GaBP2 (#156), (0001) plane strained biaxially by +2% by HSE06@PBE → theoretical direct band gap 1.628 eV
MoS2, sheet, +2% uniaxial strain along a shortest lattice vector, other dimensions held by LDA → theoretical direct band gap 1.574 eV
W3V2C2N3 (#6), (001) plane strained biaxially by +3% by LDA (remark: doubtful) → strain-induced change in total energy 46.52 meV atom⁻¹
SnSi4Ge5 (Cm), +1.2% biaxial strain in the (010) plane by HSE06@PBE → theoretical direct band gap 1.003 eV
GaAl2N3 (P63mc), +3.6% shear strain between [1-100] and [0001] by PBE+D4 → average electron effective mass 0.25 m_0
cubic Laves phase V2Zr, (001) plane strained biaxially by +1.2% by AM05 → density of electronic states g(E) within roughly 0.2 eV on either side of the Fermi level 1.982 states/eV per atom, strain-induced change in total energy 1.591 meV atom⁻¹, ⟨σ∥⟩ (tension positive) 1.110 GPa
BaTiO3 (barium titanate) (#38), +1.5% uniaxial strain parallel to [010] by PET-OMat-S (machine-learned potential) → strain-induced change in total energy 1.328 meV atom⁻¹, stress along the uniaxial loading direction (positive for tension) 2.030 GPa
TiPbS3 (#160), +3% uniaxial strain parallel to [11-20] by LDA → mean atomic volume 20.6 Å³/atom
HP3-silicon disulfide, (001) plane strained biaxially by -1.5% by PBE+D3(BJ) → strain-induced change in total energy 0.718 meV atom⁻¹, ⟨σ∥⟩ (tension positive) -0.371 GPa
ordered BaZr0.5Ti0.5O3 (#123), pressurized to 16 GPa by HSE06 → theoretical direct band gap 3.602 eV
FeTe (iron telluride) (#63), constrained to the VTe lattice by rVV10 → theoretical band gap 0.00 eV
ordered CrHf0.5Zr0.5N2 (#65), (001) plane strained biaxially by -4.5% by LDA → magnetic moment per atom 0.66 μB per atom
Fe4Hg3O6F6 (#121) by r2SCAN → largest local spin magnetic moment μ_spin 3.840 Bohr magnetons
In5P3As2 (Cm), -2.4% uniaxial strain along [010] by PBEsol (remark: doubtful: the gap is so narrow that the bands may be crossed or inverted) → theoretical band gap 0.05 eV; vs measured: In5P3As2 (alloy, F-43m): band gap 0.93 eV (film, 4 K, photoluminescence)
Fe3GeS4O (#187) by SCAN → density of electronic states g(E) within roughly 0.2 eV on either side of the Fermi level 0.510 states/eV per atom, spin polarisation in the vicinity of the Fermi level -86.29 %, largest local spin magnetic moment μ_spin 3.542 Bohr magnetons
CSi9 (#119) by LDA → mean atomic volume 17.4 Å³/atom